Q: What does DFT-HSE06 give for rhombohedral Ag7Zr6F31 (R-3, no. 148)?
A: The cell volume per atom is 12.8 Å3/atom.
In the lab, it shows a volume of 12.61 Å³/atom (diffraction).

Q: What does PET-MAD-S 1.6 (machine-learned potential) give for TaNb5C6 (R32) (-0.5% biaxial strain in the (0001) plane)?
A: The cell volume per atom is 13.0 Å3/atom.

Task: estimate the rev-vdW-DF2 result for Hf2ZrSnS8 (C2/m).
Answer: cell volume per atom 22.5 Å3/atom

Q: What does DFT-PBEsol give for perovskite KZnF3 (Pm-3m)?
A: The cell volume per atom is 13.4 Å3/atom.
In experiments on it, the volume is 13.29 Å³/atom (diffraction).

Q: What does DFT-PBEsol give for orthorhombic Ce2N2Cl5 (Cmmm, no. 65)?
A: The cell volume per atom is 25.9 Å3/atom.

Task: estimate the SevenNet-0 (machine-learned potential) result for monoclinic Ag4Cd2SiGeS8 (Pm, no. 6) (+2% biaxial strain in the (001) plane).
Answer: cell volume per atom 23.7 Å3/atom

Q: What does rVV10 give for monoclinic C9H3Cl2NO2S (C2/c, no. 15)?
A: The cell volume per atom is 12.7 Å3/atom.
When it is measured, the volume is 13.11 Å³/atom (120 K, diffraction).

Task: estimate the DFT-r2SCAN result for Mg2Hg3Zn2Te7 (R3m) (-2.25% biaxial strain in the (10-10) plane).
Answer: cell volume per atom 32.2 Å3/atom

Q: What does PET-OMat-S (machine-learned potential) give for cubic TaW2Pt (Fm-3m, no. 225)?
A: The cell volume per atom is 16.6 Å3/atom.

Task: estimate the vdW-DF-cx result for cubic OF2 (oxygen difluoride) (Fm-3m, no. 225).
Answer: cell volume per atom 10.0 Å3/atom

Task: estimate the SevenNet-0 (machine-learned potential) result for cubic Ag (silver) (Fm-3m, no. 225) (-0.75% biaxial strain in the (110) plane).
Answer: cell volume per atom 18.0 Å3/atom
Experimentally, unstrained Ag (Fm-3m) has a volume of 16.87 Å³/atom (diffraction).

Task: estimate the HSE06+D3 result for trigonal BiSb5Se6Te3 (P3m1, no. 156).
Answer: cell volume per atom 29.0 Å3/atom

Q: What does OFR2 give for SrAl6Zn4 (P-6m2)?
A: The cell volume per atom is 17.6 Å3/atom.

Task: estimate the PET-OMAD-S (machine-learned potential) result for monoclinic Ag3Rh3Ir6Al4 (Cm, no. 8) (at 6 GPa).
Answer: cell volume per atom 14.0 Å3/atom

Q: What does PET-OMAD-S (machine-learned potential) give for ilmenite-type magnesium metagermanate (-1.5% uniaxial strain along [1-100])?
A: The cell volume per atom is 9.7 Å3/atom.
Experimentally, unstrained MgGeO3 (R-3) has a volume of 9.67 Å³/atom (diffraction).

Task: estimate the rev-vdW-DF2 result for monoclinic SnPtS2Te2 (P2/m, no. 10) (+1.2% biaxial strain in the (001) plane).
Answer: cell volume per atom 25.4 Å3/atom